ordered Hg0.75Cd0.25Te [P-43m] | HSE06 | theoretical band gap Eg 0.33 eV
elpasolite cesium lithium yttrium chloride | HSE06 | theoretical band gap Eg 6.33 eV; vs experimental value: band gap 7.5 eV (estimate from optical spectroscopy)
LuLiCs2Br6 [Fm-3m] | HSE06 | theoretical band gap Eg 5.63 eV
elpasolite AlLiK2F6 | HSE06 | theoretical band gap Eg 10.22 eV